DFT results

According to DFT-PBE, hexagonal NdCo6Si5Sb (#187) has a lattice constant a of 5.071 Å and a lattice constant c of 7.828 Å.
In the lab, SnSe2 (P-3m1) shows a volume of 25.64 Å³/atom (diffraction). At the DFT (LDA) level, 1T-SnSe2 shows a volume of 24.5 Å³ per atom.